Simulation summary

SevenNet-0 (machine-learned potential) predicts that CuAl4Si [I4_1/amd] has a K0 of 90 GPa.
PBEsol+D3(BJ) gives ordered ZnS0.25Se0.25Te0.5 [P3m1] a K0 of 70 GPa.
As measured, BPO4 (I-4) has a bulk modulus of 56 GPa (powder, high-pressure X-ray diffraction). DFT (PBEsol) gives cristobalite-like boron orthophosphate (at p = 12 GPa) a K0 of 104 GPa.
hybrid DFT (HSE06) gives HfTiMoPt [I4/mmm] a K0 of 188 GPa.